Simulation summary

Compound, Space group, Case, Theory, Remark, Result, observed
AlBN2, "R3m, rhombohedral", "+2% biaxial strain in the (0001) plane, other dimensions held", HSE06@PBE, -, computed Eg 4.51 eV, -
O3-type sodium cobalt oxide, -, -3% uniaxial strain along [0001], PBEsol, doubtful, static dielectric constant ε0 10.9, -
ZrMoCN, "P3m1, trigonal", +3.38% shear strain between [11-20] and [1-100], vdW-DF-cx, -, computed Eg 0.00 eV, -
BaSc2B2O7, R32, -, r²SCAN, -, average electron effective mass 0.64 m_0, -
InB2AlP4, Amm2, +1% uniaxial strain along [001], PET-MAD-S 1.6+D3(BJ) (machine-learned potential), -, atomic volume 16.6 Å³/atom, -
bismuth oxytelluride, "I4/mmm, tetragonal", -, PBEsol, -, atomic volume 19.9 Å³/atom, -
Au2NiAg, "F-43m, cubic", -, PBEsol, -, atomic volume 15.4 Å³/atom, -
Ba3AlAs3, "Cmce, orthorhombic", +1.5% biaxial strain in the (001) plane, PBEsol, -, a-axis lattice constant 20.01 angstrom; cell parameter along the b axis 6.918 angstrom; c-axis length 13.11 angstrom; density 4.857 g/cm^3; mean nearest-neighbour distance 2.855 angstrom; minimum first-shell coordination distance d_min of Al 2.514 angstrom, "Ba3AlAs3 (Cmce): a = 19.854 Å (single crystal, 200 K, single-crystal X-ray diffraction, on the paper's own axes); unstrained Ba3AlAs3 (orthorhombic, Cmce): density 4.87 g/cm³ (200 K, from X-ray cell)"
tantala, "Pmm2, orthorhombic", -, PBEsol, -, directional harmonic mean hole mass ⟨1/mh*⟩⁻¹ 1.857 m_0, -
Al2SeS, "P-6m2, hexagonal", -0.8% biaxial strain in the (0001) plane, PBE+D3(BJ), -, strain energy Es 1.346 meV per atom; average in-plane stress (tensile positive) -1.027 GPa, -
MgY6Ag, P-6m2, -, RPBE, -, atomic volume 30.0 Å³/atom, -
AlB5P6, Amm2, at 6 GPa, PBE+D3(BJ), -, a-axis lattice constant 6.061 angstrom; cell parameter along the b axis 3.241 angstrom; c-axis length 17.37 angstrom; density 2.598 g/cm^3; mean nearest-neighbour distance 1.865 angstrom; minimum first-shell coordination distance d_min of B 1.768 angstrom, -
SeS2, C2, +2% biaxial strain in the (010) plane, LDA, -, computed minimum direct energy gap 0.795 eV, -
PbBi, "P-6m2, hexagonal", -, PBE, -, formation energy from the elements 0.05 eV per atom, -
Y3AlN4, "R-3m, rhombohedral", -, HSE06, -, computed Eg 1.36 eV, -
TiTa2Nb2Ru5, "P4/mmm, tetragonal", +1.5% biaxial strain in the (001) plane, r²SCAN, -, atomic volume 15.8 Å³/atom, -